First-principles data

According to PET-OMat-S (machine-learned potential), osbornite (TiN) has an atomic volume of 9.6 Å³ per atom. Measurements on it find a volume of 9.51 Å³/atom (diffraction).
According to DFT (PBEsol), MoCrB₈ (space group #12) (+0.8% [010] uniaxial strain) has an atomic volume of 7.9 Å³ per atom.
At the DFT (PBE) level, KIr4O8 (space group I4/m) (-1% uniaxial strain along [001]) shows an atomic volume of 12.5 Å³ per atom. When unstrained KIr4O8 (I4/m) is measured, the volume is 12.23 Å³/atom (110 K, diffraction).
At the DFT (PBE) level, CuAu-type LiBi shows an atomic volume of 24.1 Å³ per atom.